GaSe in Pnnm, (110) surface by r2SCAN+rVV10 → ionization potential 6.11 eV [experiment: GaSe (P-6m2): ionisation energy = 5.4 eV (ultraviolet photoemission in ultrahigh vacuum)]
TlMoBr4 in P21/c by DFT (r2SCAN) → largest atomic moment 2.13 μB, magnetisation 0.00 T, lead of parallel spins over the best other order -8 meV per magnetic atom
La2VO5 in Pnma by r2SCAN+U (remark: the magnetic order is undecided) → net moment 0.00 μB per atom
Ba3HgAl2O5Te in P213 by DFT (r2SCAN) → shear modulus 40 GPa, Young's modulus 101 GPa
monoclinic Sc2Si2O7 in P21/c by hybrid DFT (HSE06) → calculated band gap 6.68 eV
triclinic Mg5Al6O14 in P1 by DFT (r2SCAN) → net moment 0.00 μB per atom
rhombohedral BaMgNi2O6 in R-3, (11-20)-oriented surface, NM calculation by DFT (r2SCAN) (remark: may be polar) → surface energy 1.34 J/m²
tetragonal ZnSi2As2Te2 in P-421m by hybrid DFT (HSE06) → calculated least direct gap 1.08 eV, density 4.88 g/cm³, energy above competing phases 108 meV/atom
hexagonal MnCo3 in P63/mmc, (0001)-oriented surface by DFT (r2SCAN) → surface energy 1.97 J/m²
trigonal Ge2Si2BrCl in P-3m1, temperature: 300, bands: hse06, carriers: electrons, doping: 19 by derived from HSE06 and from r2SCAN's bands fitted to HSE06's (with spin-orbit coupling) → calculated band gap with spin-orbit coupling 1.23 eV
Rb2In2O3 in R32 by r2SCAN+rVV10 → net moment 0.00 μB per atom
monoclinic MgIrAs in C2/m by r2SCAN+rVV10 → net moment 0.00 μB per atom
rhombohedral GaN in R3m by Boltzmann equation in r2SCAN → share of the lattice thermal conductivity that is tunnelling between modes at 300 K by the Boltzmann equation in r2SCAN 0.13 %, ratio of the best direction's lattice thermal conductivity to the worst's at 300 K by the Boltzmann equation in r2SCAN 1.04, lattice thermal conductivity in r2SCAN at 300 K in the worst direction 184.5 W/(m K), mean width of the phonons, as a share of their frequency, at 300 K by the Boltzmann equation in r2SCAN 0.16 %, mean lattice thermal conductivity at 300 K by the Boltzmann equation in r2SCAN 189.81 W/(m K) [experiment: GaN (P63mc): thermal conductivity = 2 W/(cm K) (300 K)]
rhombohedral Si6BAs in R3m by DFT (r2SCAN) → bulk modulus 102 GPa
omega-Zr, (21-30)-oriented surface by r2SCAN+D4 → surface energy 2.03 J/m² [experiment: Zr (α (hcp), P63/mmc): mean surface energy = 1.9 J/m²]
orthorhombic Rb3As9P2 in Pbcn by r2SCAN+rVV10 → energy of formation -0.33 eV per atom
orthorhombic GeS2 in Pmc21 by r2SCAN+rVV10 → density 3.29 g/cm³, cohesive energy 3.77 eV/atom [experiment: GeS2 (orthorhombic, Fdd2): density = 2.94 g/cm³ (287 K); GeS2 (phase not stated): cohesive energy = 3.63 eV per atom (heats of formation)]
trigonal NbTeI in P31m by r2SCAN+rVV10 → calculated band gap 0.16 eV
orthorhombic Ti5ZnB4N in Pmmm by r2SCAN with the coupling to phonons → Sommerfeld coefficient γ in r2SCAN 11.76 mJ/(mol K²)
Ag3Cd3In in Ama2 by DFT (PBEsol) → shear modulus 24 GPa, Young's modulus 66 GPa
orthorhombic TiSn7O16 in Cmmm, temperature: 300 by hybrid DFT (HSE06) → lattice thermal conductivity along c at 300 K by the Boltzmann equation in HSE06 26.48 W/(m K)
tetragonal La2Be2SiO7 in P-421m, temperature: 300 by DFT (PBEsol) → lattice thermal conductivity in its best direction at 300 K by the Boltzmann equation in PBEsol 8.07 W/(m K), mean lattice thermal conductivity with one isotope of each element at 300 K by the Boltzmann equation in PBEsol 7.53 W/(m K), share of the heat-carrying phonons' scattering that is by four-phonon collisions at 300 K by the Boltzmann equation in PBEsol 4.1 %, free path beyond which half of the heat is carried at 300 K by the Boltzmann equation in PBEsol 73.7 nm, lattice thermal conductivity along a at 300 K by the Boltzmann equation in PBEsol 7.25 W/(m K), lattice thermal conductivity along b at 300 K by the Boltzmann equation in PBEsol 7.25 W/(m K)
orthorhombic ordered Mg0.5Hg0.5As2 in F222 by DFT (r2SCAN) → energy of formation -0.18 eV per atom
Zr3Se4 in Cmmm by r2SCAN+rVV10 → volume 22.1 Å³ per atom
tetragonal BiAl2Te4 in P4/nnc by DFT (r2SCAN) → shear modulus 15 GPa, Young's modulus 36 GPa
rhombohedral Li2PtC6 in R-3m by hybrid DFT (HSE06) → energy of formation 0.58 eV per atom
rhombohedral Na2Li2SrBi2 in R-3m by G0W0 with spin-orbit coupling → calculated band gap 1.01 eV
tetragonal Ru6Ag7Ge2Si3 in P4/mmm by DFT (r2SCAN) → energy of formation -0.21 eV per atom
monoclinic HgBe3Br8 in Cc by DFT (r2SCAN) → shear modulus 1 GPa, Young's modulus 2 GPa
tetragonal ordered Mg0.8Cd0.2Sb2 in I41, temperature: 600, bands: hse06, carriers: holes, doping: 19 by AMSET without the carriers' screening of phonons (r2SCAN's bands fitted to HSE06's, with spin-orbit coupling) → Seebeck coefficient with 10¹⁹ holes per cm³ at 600 K by AMSET 440 μV/K
tetragonal Ag3Sn in I4/mmm by r2SCAN+rVV10 → density 9.94 g/cm³, energy above competing phases 23 meV/atom, cohesive energy 3.22 eV/atom, states at Fermi level 0.29 per eV per atom [experiment: Ag3Sn (Cu3Ti type (oP8), Pmmn): density = 9.93 g/cm³]
Tb2Ni6InAl9 in P6/mmm by DFT (r2SCAN) → bulk modulus 126 GPa